First-principles data

Within HSE06@PBE, SnGeSSe (space group #6) is found to have a computed minimum direct band gap of 1.386 eV.

cubic double perovskite barium yttrium niobate (+1.5% uniaxial strain parallel to [111]) was studied in DFT-PBE, where its static dielectric constant κ equals 87.7. Measurements on unstrained Ba2YNbO6 (Fm-3m) find a static permittivity of 33 (at 1 MHz).

RuNiPt2 (space group #123) was studied in LAK, where its V/N equals 14.3 A^3/atom.

Within optB88-vdW, ordered GeS0.125Se0.875 (space group #8) is found to have a harmonic average of the effective mass of holes over crystal directions of 0.379 m_e.

Within DFT-PBEsol, cobalt metal (space group #225) is found to have a unit-cell edge length a of 3.462 Å, a density ρ of 9.433 g/cm3 and a mean nearest-neighbour distance of 2.448 Å. In experiments on it, a = 3.55 Å (β, fcc) and the density is 8.793 g/cm³ (fcc, 298 K, X-ray).

Within GW (G0W0@PBE), Ga2AlPAs2 (space group #119) is found to have a computed energy gap of 1.90 eV.

lithium bismuthate (space group #167) (at a pressure of 4 GPa) was studied in HSE06+D3(BJ), where its computed minimum direct band gap equals 1.955 eV. Experimentally, LiBiO3 (Pccn) at ambient pressure has an optical gap of 1.7 eV (diffuse reflectance).

Ni2W3 (space group Immm) was studied in DFT-PBEsol, where its density of states N(E) averaged over approximately EF ± 0.2 eV equals 0.704 states/eV per atom.

Within PBE+U, cubic SrVO3 (space group Pm-3m) (at 12 GPa) is found to have a density of states N(E) averaged over approximately EF ± 0.2 eV of 0.260 states/eV per atom and a spin polarization P close to the Fermi level of 100 %.

gallium(III) phosphate (space group #82) was studied in DFT-PBEsol, where its conduction-band effective mass equals 0.56 m_e.

LiSbO2 (space group P4mm) was studied in rev-vdW-DF2, where its unit-cell edge length a equals 3.794 Å, its c-axis length equals 4.060 Å, its density ρ equals 4.565 g/cm3 and its mean nearest-neighbour distance equals 1.997 Å.

Within PBE+D3(BJ), Mo2Se3Te (space group P3m1) (-2% biaxial strain in the (0001) plane) is found to have a lowest zone-center optical phonon frequency (negative if imaginary) of 31.50 cm^-1.

beta-erbium dihydride was studied in DFT-r2SCAN, where its V/N equals 11.4 A^3/atom. In the lab, it shows a volume of 11.20 Å³/atom (diffraction).

MnFe2 (space group #69) (-4.5% biaxial strain parallel to (001), zero out-of-plane strain) was studied in DFT-PBEsol, where its density of states N(E) averaged over approximately EF ± 0.2 eV equals 1.168 states/eV per atom, its mean Fermi velocity ⟨vF⟩ equals 3.382 10⁵ m/s, its spin polarization P close to the Fermi level equals 25.90 %, its maximum local spin moment equals 1.872 Bohr magnetons, its strain energy Es equals 92.77 meV per atom and its half-trace of the in-plane stress tensor (compression negative) equals -34.94 GPa.

Sc2InAlO6 (space group #146) ((0001) biaxial strain, ε = +1%) was studied in DFT (LDA), where its conduction-band effective mass equals 0.50 m_e.

Within DFT-PBEsol, β-SrSi2 (space group I41/amd) is found to have a density ρ of 3.604 g/cm3, a mean nearest-neighbour distance of 2.601 Å, a unit-cell edge length a of 4.391 Å, a c-axis length of 13.74 Å and a shortest distance between strontium and a neighbouring atom of 3.162 Å. As measured, SrSi2 (I41/amd) has a density of 3.51 g/cm³ (α-ThSi2 type, high-pressure high-temperature synthesised form, X-ray diffraction) and a = 4.429, c = 13.842 Å (diffraction).

Within PBE+D3(BJ), Al4Te2SeS (space group #156) is found to have a density ρ of 3.715 g/cm3, a mean nearest-neighbour distance of 2.519 Å, a unit-cell edge length a of 3.856 Å, a c-axis length of 16.46 Å and an average Al-site bond length (4 nearest neighbors) of 2.541 Å.

Cu3AsS4 (space group Pmn21) (+1.5% biaxial strain in the (001) plane) was studied in DFT-PBE, where its strain energy Es equals 3.066 meV per atom and its half-trace of the in-plane stress tensor (compression negative) equals 2.045 GPa.

Within DFT-PBEsol, InGaAl2N4 (space group #8) (-2.4% uniaxial strain parallel to [010]) is found to have a V/N of 11.7 A^3/atom.

Pd3Sn (space group Pm-3m) (on the lattice of Ti3Sn) was studied in PET-OMat-S (machine-learned potential), where its longitudinal wave velocity of the polycrystalline aggregate equals 3.694 km/s, its aggregate shear-wave velocity VS equals 1.967 km/s and its elastic-constant Debye temperature TD equals 249.8 K.

osmium diantimonide (space group #58) (+1% uniaxial strain parallel to [100]) was studied in DFT-r2SCAN, where its lowest zone-center optical phonon frequency (negative if imaginary) equals 97.91 cm^-1.

Within MACE-MPA-0 (machine-learned potential), HfZrIrP (space group #6) is found to have a bulk elastic modulus of 163 GPa.

Within DFT-PBE, MgCd2O3 (space group #164) (+2% biaxial strain parallel to (0001), zero out-of-plane strain) is found to have a strain energy Es of 8.241 meV per atom and a half-trace of the in-plane stress tensor (compression negative) of 5.413 GPa.

Within DFT-r2SCAN, KZnWNbO6 (space group #216) is found to have a density of states N(E) averaged over approximately EF ± 0.2 eV of 0.298 states/eV per atom.